Computed values

single Sb atom on freestanding 1H-MoSe2 monolayer with two adjacent Se column vacancies (four Se atoms missing) by r2SCAN+rVV10 (remark: not checked against measurements; leaving the opening costs more) → barrier to cross the sheet from its landing position 1.36 eV
K–In pair (neutral atoms, isolated), energies in the center-of-mass system, classical scattering by the repulsive branch of the lowest state identified by scalar-relativistic MP2 (remark: not checked against measurements) → diffusion cross section at 100 eV 4.52 Å², diffusion cross section at 300 eV 2.64 Å², diffusion cross section at 1000 eV 1.39 Å², diffusion cross section at 3000 eV 0.685 Å²
YIr2Si2 [P4/nmm] by DFT (r2SCAN) → lattice constant a 4.111 Å, length of lattice vector c 9.805 Å [experiment: a = 4.072, c = 9.72 Å (293 K, diffraction)]
gaseous AlMeI2, name: diiodo(methyl)aluminium by ωB97M-V without VV10//ωB97X-D3(BJ) → total dipole moment 1.65 D
Cl in place of one Rh atom 5.2 Å below the Rh(110) surface by RPBE on rescaled rev-vdW-DF2 geometries (remark: the same calculation in rev-vdW-DF2 missed its lab check on pure metals) → substitution energy ΔE_sub (Cl source: HCl gas minus 0.5 H2, Rh sink: solid Rh) 3.83 eV
Ni3Al [Pm-3m], B trapped at a vacancy of Ni, B next to 5 Ni, including the vacancy's formation, B taken from B2H6 with release of H2, removed Ni referred to the pure element by PBEsol on rescaled r2SCAN geometries (remark: not checked against measurements; run without spin, though r2SCAN would give the crystal moments) → E_sol (no ZPE) 0.40 eV, zero-point-corrected dissolution energy (zero-point term from r²SCAN) 0.08 eV
H/Ni(111) with 28.9 H atoms nm⁻² adsorbed on the originally clean surface, surface area of 0.62 nm² per cell by r2SCAN+rVV10 → mean Bader charge (added H bonded to 3 Ni, in an hcp hollow) -0.22 e, mean H-Ni bond length (added H bonded to 3 Ni, in an hcp hollow) 1.662 Å
Co at the Σ5 (210)[001] symmetric tilt grain boundary in fcc Cu, substituting for Cu, 1.17 solute atoms per nm² by DFT-LDA (remark: the solute's site lies off the boundary plane) → cobalt solute magnetic moment 1.21 Bohr magnetons
CH3CH2CH2 on the (0001) surface of cobalt by rev-vdW-DF2 (remark: this method missed its lab check) → ΔEf [CH4(g)/H2(g) reference] 1.49 eV
reaction [Ni(H2O)6]²⁺ ⇌ [Ni(OH)(H2O)5]⁺ + H⁺ in aqueous solution by r2SCAN-D4/SMD//B3LYP-D4 with 12 explicit outer waters (remark: the same calculation in ωB97M-V/SMD missed its lab check; the method's mean absolute error on like measurements is 2.6 log units) → dissociation constant (pKa, 25 °C) 4.5
a-SiO2 slab with 4.1 surface OH per nm², reaction O-[C6H15Si]* + MoCl5 → O-MoCl4* + [C6H15Si]Cl at a full inhibitor layer of butyl(dimethylamino)dimethylsilane (bound by SiMe2(nBu)(NMe2) + H* → SiC6H15* + C2H7N; 2.1 per nm²), less one molecule per cell,, A = 1.45 nm² per cell by r2SCAN+rVV10 (remark: one patch of a glass that a learned potential made; the slab has a lower form) → qB(reacting O, TS) from Bader charge analysis -1.48 e, qB(reacting Si, TS) from Bader charge analysis 2.88 e, qB(reacting Mo, TS) from Bader charge analysis 2.18 e, qB(reacting Cl, TS) from Bader charge analysis -0.56 e
tungsten carbide (WC) [No. 187], free-standing [0001] nanowire (d = 0.61 nm), 8 atoms per unit cell, composition W4C4, T = 300 K, transport along the wire axis by RPBE on rescaled r2SCAN geometries (remark: not checked against measurements; partly reconstructed from the ideal cut; functionals differ widely on its moments) → ballistic conductance Gb with EF shifted by -0.2 eV 3.80 G₀, ballistic conductance Gb with EF shifted by -0.1 eV 3.62 G₀, ballistic conductance Gb with EF shifted by +0.1 eV 4.89 G₀, ballistic conductance Gb with EF shifted by +0.2 eV 4.41 G₀
La-substituted wurtzite Al0.83Sc0.17N (8.33% cation-site substitution), 0 GPa, Al36Sc8La4N48 quasirandom supercell, single configuration by DFT-LDA (remark: the same calculation in r2SCAN+rVV10 missed its lab check) → in-plane optical dielectric constant (perpendicular to c) 5.52, out-of-plane optical dielectric constant (parallel to c) 5.69
In-substituted wurtzite AlN (33.3% cation-site substitution), (0001) monodomain film, in-plane biaxial strain +3%, a single quasi-random Al32In16N48 configuration by DFT (r2SCAN) (remark: the same calculation in r2SCAN+rVV10 missed its lab check) → piezoelectric strain coefficient d33,f of a clamped thin film, normal to the film plane 6.87 pm/V
gaseous GeMe3(OSiH3), name: trimethyl(siloxy)germane by PBE0-D3(BJ)//ωB97X-D3(BJ) (remark: not checked against measurements) → vertical IP 9.60 eV, IP_ad 9.06 eV
the reactant complex of the gas-phase abstraction Ni(dmap)2 + OH → Ni(CH3N(CH3)CH2CH(CH2)O)(dmap) + H2O, doublet; dmap: 1-dimethylamino-2-propoxide by PBE0-D3(BJ)//ωB97X-D3(BJ) (remark: not checked against measurements) → enthalpy relative to the separated reactants at 298 K -140.5 kJ mol⁻¹
gas-phase reaction ZrCl4 + H2O → ZrCl3(OH) + HCl by r2SCAN-D4//PBE0-D3(BJ) (remark: not checked against measurements; the saddle lies below the separated products; the barrier from the reactants' complex may be much higher) → one-step enthalpic barrier at 298 K, measured from the isolated reactants 7.0 kJ mol⁻¹
antiparallel bilayer of SnSe2 with its upper layer shifted 5/12 of the cell's long diagonal from AbC CbA stacking, at -2% biaxial strain, sites lettered from the bottom, anions in capitals, AbC AcB is at 1/3 by r2SCAN+rVV10 (remark: not checked against measurements) → energy referenced to the AbC AcB stacking order 9.66 meV per unit cell, vertical distance between the nearest atomic planes of adjacent layers 3.225 Å, electrostatic potential difference (vacuum above minus vacuum below) 9.1 mV
Yb-doped layered hexagonal GaN (16.7% of cation sites, layers held flat), 0 GPa, Ga40Yb8N48 quasirandom supercell, single configuration by HSE06 on r2SCAN+rVV10 geometries (remark: this method missed its lab check; 4f levels left out) → calculated Eg (counting any defect levels) 2.39 eV
underdense amorphous InGaZnO4 of density 4.75 g/cm³, Zn atom (bonded to 4 O at 1.89 to 2.12 Å), no defects, quench #1 by DFT (r2SCAN) (remark: such values missed their lab check; a learned potential made the glass) → ⁶⁷Zn quadrupolar coupling constant C_Q 24.1 MHz, quadrupolar asymmetry parameter ηQ 0.66
electron-induced cleavage of a free ScCl3(AsH3) molecule into neutral ScCl3, the AsH3⁺ fragment ion and 2 outgoing electrons by B2GP-PLYP-D3(BJ)//ωB97X-D3(BJ) (remark: not checked against measurements) → thermochemical reaction threshold ΔE(0 K) 10.59 eV
process Ti(NH3)Cl4(a) → Ti(HCl)(NH2)Cl3(a) at the N/Ti-terminated TiN(100) surface by rev-vdW-DF2 (remark: this method puts whole depositions too far uphill) → reaction energy with each species adsorbed separately 1.38 eV
HCl adsorbed on hydroxylated α-Al2O3(1-102), with 4.1 terminal OH and 4.1 bridging OH per nm², coverage 0.82 per nm², reacted: split into Cl (on Al) and H (on O), 1 Cl-H bond opened by r2SCAN+rVV10 → non-local van der Waals contribution to the adsorption energy -0.19 eV
amorphous Ga-Zn-O with Ga:Zn = 1:1, Ga atom (with a share of the trapped electrons; neighbours O at 1.87, 1.94 and 2.11 Å; nearest metal Zn at 2.39 Å; 1.45 Å from the defect) at an O vacancy (charge 0; the missing O was bonded to 1 Ga and 2 Zn; nearest metals Ga at 1.4 Å, Zn at 1.6 Å, Zn at 2.2 Å, Ga at 3.1 Å and Ga at 3.5 Å) by HSE06 on r2SCAN geometries (remark: such values missed their lab check; a learned potential made the glass) → C_Q (e²qQ/h) of ⁷¹Ga -39.3 MHz, quadrupolar asymmetry parameter ηQ 0.83